DFT results

* Na$_2$GeWSe$_6$ [R3]: PBEsol volume 25.0 Å³ per atom
* orthorhombic Ru₂Cl₅Br [Amm2], biaxially strained by -1.5% in the (001) plane: PBE+D3(BJ) (remark: doubtful) energy relative to the unstrained cell 2.935 meV/atom
* Tl$_2$InCl$_3$ [Cmmm]: HSE06@PBE computed band gap 2.04 eV
* ordered Cd$_{0.5}$Hg$_{0.5}$Te [P-4m2], -1% biaxial strain in the (100) plane: HSE06 computed smallest direct gap 0.592 eV
* PbGe$_7$ [P3m1], at 3 GPa: PBEsol computed band gap 0.00 eV
* Rh [Fm-3m]: LDA density 12.92 g/cm³, mean distance to the nearest neighbour 2.655 Å, lattice constant a 3.754 Å, mean distance from the Rh site to its 12 nearest neighbours 2.655 Å [measured: density = 12.44 g/cm³ (298 K), a = 3.8 Å (cubic close packed, electrolytically deposited)]
* Al2AsP [P3m1]: r2SCAN energy of formation -0.68 eV per atom
* Bi$_2$S$_3$ [R-3m], -2% uniaxial strain along [11-20]: CHGNet 0.3.0+D3(BJ) (machine-learned potential) volume 25.2 Å³ per atom [measured: unstrained Bi2S3 (Pnma): volume = 25.11 Å³/atom (diffraction)]
* ZrHfGeN [R3m]: PW91 density of states within about 0.2 eV of the Fermi level 0.418 states/eV per atom, mean Fermi velocity 5.977 10⁵ m/s
* AuAg3Sn4 [P2/m]: PBE density of states within about 0.2 eV of the Fermi level 0.360 states/eV per atom
* fcc Pt: CHGNet 0.3.0 (machine-learned potential) longitudinal speed of sound in a polycrystal 3.640 km/s, transverse speed of sound in a polycrystal 1.154 km/s, elastic Debye temperature 156.1 K [measured: longitudinal speed of sound = 3.96 km/s (298 K), transverse speed of sound = 1730 m/s (293 K), Debye temperature = 225 K (fcc, 298 K)]
* La6AlPb [P4/mmm]: PET-OMat-S (machine-learned potential) lowest optical phonon at the zone centre (negative if imaginary) 37.50 cm⁻¹